Compound, Symmetry, measured, Functional, Mean atomic volume [A^3/atom]
Zr4N2H, C2/m, -, r2SCAN meta-GGA, 14.0
Bi4Si3Se12, I-43d, -, r2SCAN+rVV10, 28.3
Sc2Ti6WN9, P1, -, r2SCAN meta-GGA, 9.9
LuB2C2, Pbam, LuB2C2 (P4/mbm): volume 9.76 Å³/atom (diffraction), r2SCAN meta-GGA, 9.9
GaAlGeO5, P21/c, -, r2SCAN meta-GGA, 9.1
Cs2S3O10, C2/c, -, r2SCAN+rVV10, 17.3
Ti6BN3, P21/m, -, r2SCAN meta-GGA, 11.4
RbAg2NbS4, I222, -, r2SCAN+rVV10, 25.0